Simulation summary

formula; space group; system; functional; remark; highest zone-center phonon [cm⁻¹]; experiment
Bi₂Sb₂S₃Se₃; R3m; -; HSE06+D3(BJ); without LO-TO splitting; 277; -
FePt₂Ni; P4/mmm; -2.25% axial strain along [001] at fixed cross-section; r2SCAN meta-GGA; without LO-TO splitting; 246; -
Ba₂SrO₃; Immm; -; DFT (PBEsol); without LO-TO splitting; 323; -
Ca₆SnPbNF; F4̄3m; -; r2SCAN meta-GGA; without LO-TO splitting; 430; -
IrRhZnAl; F4̄3m; -; DFT (PBEsol); without LO-TO splitting; 313; -
Mg2PdSi2; P4/mbm; -; DFT (PBEsol); without LO-TO splitting; 429; -
GaN; -; (101̄0) biaxial strain, ε = +1%; PBE0; without LO-TO splitting; 695; unstrained GaN (P63mc): highest zone-centre phonon = 692 cm⁻¹ (300 K, inelastic x-ray scattering)
GaSb₃STe₅; R3m; under an applied pressure of 2 GPa; r2SCAN+rVV10; without LO-TO splitting; 224; -
Mn2As; P4/nmm; -; r2SCAN meta-GGA; without LO-TO splitting; 267; -
InAl3P3As; P3m1; -; rVV10; without LO-TO splitting; 436; -
Hf₂PtAu; Cmmm; -; MACE-MPA-0 (machine-learned potential); without LO-TO splitting; 130; -
BaCaAuSb; F4̄3m; -; SevenNet-l3i5 (machine-learned potential); without LO-TO splitting; 109; -
MoSbBi; I4/mmm; under an applied pressure of 2 GPa; rVV10; without LO-TO splitting; 224; -
Ta2V2CN; Pm; -; PET-OMAD-S (machine-learned potential); without LO-TO splitting; 714; -
RbCl₂; I4/mmm; -; PET-OMAD-S (machine-learned potential); without LO-TO splitting; 360; -
rhombohedral Sb; R3̄m; +3.38% shear, axes [11̄00] and [0001]; optB88-vdW; without LO-TO splitting; 148; unstrained Sb (R-3m): highest zone-centre phonon = 155.8 cm⁻¹ (single crystal, 7 K, femtosecond pump-probe reflectivity)